| compound | space group | case | functional | remark | volume [Å³ per atom] | experiment |
|---|---|---|---|---|---|---|
| Mn2FeNbO6 | R3 | - | GGA-PBEsol | not the ground state | 10 | - |
| B11 TiAg | P4/nmm | -0.75% uniaxial strain along [100] | EAM (force field) | - | 18 | unstrained TiAg (P4/mmm): volume 17.17 Å³/atom (diffraction) |
| GeNb3C3Sn | Pm | - | PET-MAD-S 1.6 (machine-learned potential) | - | 17 | - |
| Ge4SSe2Te | C2/m | - | PET-OMAD-S (machine-learned potential) | - | 22 | - |
| Mo6PbS8 Chevrel phase | - | - | GFN1-xTB (tight binding) | - | 20 | volume 18.63 Å³/atom (diffraction) |
| GeSb2Se2Te2 | Imm2 | - | WC | - | 29 | - |
| Be12Pt | I4/mmm | +0.75% uniaxial strain along [001] | AM05 | - | 8 | - |
| blue gold (AuIn2) | - | - | LAK | - | 26 | volume 22.91 Å³/atom (diffraction) |